DFT results

Q: What does r2SCAN give for L12 Ni3Sn?
A: The net magnetic moment μ is 0.0 μ_B/atom.

Q: What does PBE give for Nb6CoRh in Pm-3, #200?
A: The volume per atom is 17 Å3/atom.

Task: estimate the HSE06 result for Li6Hg2S5 in C2/m.
Answer: computed minimum vertical gap between the valence and conduction bands 3.63 eV

Task: estimate the HSE06 result for KLuSe2 in R-3m, #166.
Answer: computed minimum vertical gap between the valence and conduction bands 3.85 eV

In experiments on Sr4Fe4O11 (Cmmm), the volume is 12.17 Å³/atom (diffraction).
Task: estimate the r2SCAN result for Sr4Fe4O11 in Cmmm, #65.
Answer: volume per atom 12 Å3/atom

Task: estimate the HSE06 result for Cs3AuPb2Ge2 in Pmmn, #59.
Answer: computed band gap 1.0 eV

Task: estimate the r²SCAN+rVV10 result for CaHgO2 in R-3m, #166.
Answer: net magnetic moment μ 0.0 μ_B/atom

Task: estimate the PBE result for LaCo2Zn2 in I4/mmm, #139.
Answer: formation energy -0.1 eV atom⁻¹